First-principles data

Crystal	Space group	Case	measured	Theory	Remark	Result
Sc7NiCl12	R-3	neutral Sc vacancy (next to 5 Cl and 1 Ni), 40-atom cell, from the pure elements	-	DFT (r2SCAN)	-	defect formation enthalpy ΔH<sub>f</sub> 2.2 eV
tetragonal SnPb<sub>4</sub>S<sub>5</sub>	I4/m, #87	-	Pb0.8Sn0.2S (alloy, Pnma): band gap = 1.22 eV (295 K, diffuse reflectance)	HISS+SOC	-	computed energy band gap 0.2 eV
tetragonal RhMo<sub>4</sub>V<sub>5</sub>	P4/mmm, #123	(110) face, t<sub>film</sub> = 8.6 Å	-	hybrid DFT (HSE06)	-	WF 4.7 eV
monoclinic Al<sub>4</sub>CdAs<sub>2</sub>P<sub>2</sub>S	Pm, #6	-	-	hybrid DFT (HSE06)	-	computed energy band gap 2.2 eV
rhombohedral RbBrF<sub>2</sub>	R-3m, #166	Cs<sub>Rb</sub> defect, dopant: Cs, 12.5%	-	hybrid DFT (HSE06)	-	length of lattice vector a 4.637 Å; length of lattice vector c 18.36 Å; mean distance between the dopant and its 6 nearest neighbours 3.023 Å; change in cell volume per atom 1.858 %
L12 TiPd3	Pm-3m	W substituting for Ti, 1 in 8	-	DFT-PBEsol	-	energy of substitution 3.3 eV
orthorhombic ZrLi<sub>2</sub>O<sub>3</sub>	Cmmm, #65	(010) face, t<sub>film</sub> = 9.5 Å	-	vdW-DF-cx	-	IP 5.9 eV
hexagonal AlTaZrC	P6<sub>3</sub>mc, #186	(10-10) face, t<sub>film</sub> = 10.9 Å	-	DFT (r2SCAN)	-	mean nearest-neighbour (NN) spacing 2.338 Å; vertical distance between the film's topmost and bottommost nuclei 9.688 Å; smallest interatomic separation 2.107 Å
orthorhombic Cu<sub>2</sub>SiS<sub>2</sub>Se	Imm2, #44	(010) face, t<sub>film</sub> = 16.5 Å	-	hybrid DFT (HSE06)	-	CBM depth below vacuum 3.8 eV
GaAl2P2Sb	I-4m2	-	-	DFT-PBEsol	-	K<sub>0</sub> 72 GPa
NbNi5	F-43m	neutral Ni-on-Nb antisite, 24-atom cell	-	DFT (r2SCAN)	-	electronic DOS in a window of about ±0.4 eV centered on the Fermi energy 1.035 states/eV per atom; spin polarization near the Fermi level -37.60 %; net spin magnetization integrated over the cell 6.82 Bohr magnetons; maximum site-projected spin moment 1.014 Bohr magnetons
rhombohedral YMg<sub>5</sub>	R32, #155	-	-	DFT (r2SCAN)	-	computed energy band gap 0.0 eV
rhombohedral GaPd<sub>2</sub>La	R-3m, #166	-	-	PET-OMat-S (machine-learned potential)	-	average volume per atom 21 Å³/atom
delafossite ScAgO2	R-3m	(11-20) surface, 6.4 Å film	-	MACE-MPA-0 (machine-learned potential)	-	specific surface energy 0.9 J/m²
monoclinic Sn<sub>3</sub>S<sub>4</sub>Se<sub>2</sub>	C2/m, #12	-	-	SevenNet-l3i5+D3(BJ) (machine-learned potential)	-	formation energy from the elements -0.5 eV atom⁻¹
monoclinic Ga<sub>4</sub>TeSe<sub>2</sub>S	P2/m, #10	-	-	r2SCAN+D3(BJ)	-	average volume per atom 25 Å³/atom
triclinic MoNbS<sub>3</sub>Se	P1, #1	Sb<sub>Se</sub> defect, site fraction 1/6	-	PET-MAD-S 1.6 (machine-learned potential)	doubtful: it includes the strain energy of another functional's geometry	energy of substitution 1.8 eV
perovskite RhBiO<sub>3</sub>	-	(001) face, t<sub>film</sub> = 8.0 Å	-	hybrid DFT (HSE06)	-	computed min. direct gap 1.392 eV
tetragonal Ga<sub>4</sub>V<sub>2</sub>Sc	I4/mmm, #139	-	-	WC	doubtful: it includes the strain energy of another functional's geometry	formation energy from the elements -0.4 eV atom⁻¹
Nb2Ru2CN	Imma	-	-	DFT-PBEsol	-	formation energy from the elements -0.5 eV atom⁻¹
Mo3WSeS7	Cm	-	-	r2SCAN+D3(BJ)	-	formation energy referenced to the Imm2 phases of Mo<sub>3</sub>WS<sub>8</sub> and Mo<sub>3</sub>WSe<sub>8</sub> -0.154 meV atom⁻¹
tetragonal Cu<sub>4</sub>MgP<sub>2</sub>	P4<sub>2</sub>/mnm, #136	(001) face, t<sub>film</sub> = 3.7 Å	-	hybrid DFT (HSE06)	doubtful	computed energy band gap 0.6 eV
cubic Al<sub>16</sub>Pt<sub>7</sub>Ti<sub>6</sub>	Fm-3m, #225	Co<sub>Pt</sub> defect (site 1 of 2), site fraction 1/7	-	PBEsol+DMFT	-	largest screened d-shell local moment in the paramagnetic phase 0.123 Bohr magnetons; largest instantaneous d-shell magnetic moment 1.653 Bohr magnetons
tetragonal ZnFr<sub>2</sub>F<sub>5</sub>	P4/mmm, #123	V<sub>F</sub><sup>0</sup> defect (6-fold site), 32-atom host supercell	-	DFT-PBEsol	-	electronic DOS in a window of about ±0.4 eV centered on the Fermi energy 0.601 states/eV per atom
rhombohedral Ga<sub>6</sub>InSb<sub>7</sub>	R3m, #160	Cu<sub>i</sub><sup>0</sup> defect, 42-atom host supercell	-	hybrid DFT (HSE06)	-	computed maximum gap around the Fermi energy 0.372 eV; computed HOMO-LUMO gap 0.000 eV
rhombohedral HgB<sub>2</sub>SnO<sub>6</sub>	R-3, #148	-	-	evGW0@r2SCAN	-	computed maximum gap around the Fermi energy 4.021 eV; computed HOMO-LUMO gap 4.021 eV
monoclinic Pt<sub>4</sub>Co<sub>2</sub>Fe<sub>3</sub>	C2/m, #12	-	-	DFT-PBEsol	-	magnetic moment 1.5 μB per atom
L12 Pd<sub>3</sub>Fe	-	Cu<sub>Pd</sub> defect, site fraction 1/24	-	DFT-PBEsol	-	electronic DOS in a window of about ±0.4 eV centered on the Fermi energy 1.025 states/eV per atom; spin polarization near the Fermi level -53.54 %; net spin magnetization integrated over the cell 33.15 Bohr magnetons; maximum site-projected spin moment 3.297 Bohr magnetons
trigonal VMoC<sub>2</sub>	P-3m1, #164	(10-10) face, t<sub>film</sub> = 7.4 Å	-	hybrid DFT (HSE06)	doubtful: it includes the strain energy of another functional's geometry	specific surface energy 2.1 J/m²
TiW	I4/mmm	Ta substituting for Ti (14-fold site), 1 in 16	-	WC	doubtful: it includes the strain energy of another functional's geometry	energy of substitution 0.0 eV
La2AsSe	C2/c	-	-	HISS	-	computed energy band gap 0.0 eV
orthorhombic Ag<sub>3</sub>Y<sub>4</sub>Ca<sub>2</sub>	Amm2, #38	-	-	WC	doubtful: it includes the strain energy of another functional's geometry	formation energy from the elements -0.1 eV atom⁻¹